Calculations on Ge4Si (R-3m) with DFT-PBEsol yield a mean atomic volume of 22.2 Å³/atom.
Calculations on an atomically thin sheet of Ge₂PBr (both in-plane lattice constants changed by -1%) with HSEsol yield a CBM depth below vacuum of 4.12 eV.
As measured, unstrained SnSe (orthorhombic layered, Pnma) has a smallest direct gap of 1.06 eV (single crystal, 300 K, spectroscopic ellipsometry). Calculations on alpha-SnSe ([001], [100] shear strain component = +3.6%) with GW (G0W0 from PBE) yield a calculated direct band gap of 1.120 eV.
With DFT (r2SCAN), we obtain for Al₃As₂Sb (I-4m2, No. 119) (+1.5% strain along the [001] axis, no transverse cell relaxation) an average distance from each atom to its closest neighbor of 2.522 Å, a shortest bond length from Sb to its first coordination sphere of 2.636 Å and a largest Sb–ligand distance in the first coordination shell of 2.636 Å.
Calculations on BeCdNF (P3m1, No. 156) (at a pressure of 5 GPa) with DFT-PBEsol yield a mean atomic volume of 13.1 Å³/atom.
With DFT-PBEsol, we obtain for Mg₂ZrO₄ (Imma, No. 74) (+1% [010] uniaxial strain) a mean atomic volume of 11.8 Å³/atom.
With PET-OMAD-S (machine-learned potential), we obtain for Cs2TiBrI5 (I4mm) an E_f of -1.36 eV atom⁻¹.
With DFT-PBEsol, we obtain for ordered Ba₀.₅Sr₀.₅TiO₃ (Amm2, No. 38) (biaxial ε_∥ = -2.4%, (001) plane) an a of 7.650 Å, a cell parameter along the b axis of 5.445 Å, a c lattice constant of 5.681 Å, a mass per unit volume of 5.848 g/cc, an average distance from each atom to its closest neighbor of 2.045 Å and a shortest bond length from O to its first coordination sphere of 1.873 Å.
Calculations on Mg₃Ag₂S₄ (P-43m, No. 215) with DFT-PBEsol yield a minimum optical phonon frequency ω_min at the Γ point (imaginary modes negative) of 65.71 cm-1 and an optical birefringence (extraordinary minus ordinary) of 0.000.
Calculations on Sr2RuSnO6 (C2/m) with DFT (LDA) yield a total magnetic moment per atom of 0.20 μ_B/atom.
With PBE+D3(BJ), we obtain for NiRhCl₆ (C2, No. 5) a total magnetic moment per atom of 0.12 μ_B/atom.
Calculations on ordered Mg₀.₅Zn₀.₅SnO₃ (Pm, No. 6) (+1.5% strain along the [010] axis, no transverse cell relaxation) with DFT-PBEsol yield an effective mass of electrons of 0.14 mₑ.
Calculations on CdSiN₂ (P-6m2, No. 187) (same cell size and shape as ZnSiN₂) with DFT-PBE yield an average distance from each atom to its closest neighbor of 1.935 Å and a mean Cd-site bond distance (CN = 5) of 2.012 Å.
Calculations on γ-Si₃N₄ ([001], [110] shear strain component = +1.8%) with DFT-PBE yield a strain energy of 2.792 meV/atom and a shear component of the stress tensor of 5.879 GPa.
As measured, FeO (Fm-3m) has a volume of 10.12 Å³/atom (298 K, diffraction). With DFT-PBE, we obtain for wüstite (FeO) (remark: doubtful) a mean atomic volume of 10.0 Å³/atom.
Calculations on TiCoGe₂Si₂ (R3m, No. 160) with DFT-PBE yield a density of states N(E) averaged over approximately E_F ± 0.2 eV of 0.377 states/eV per atom.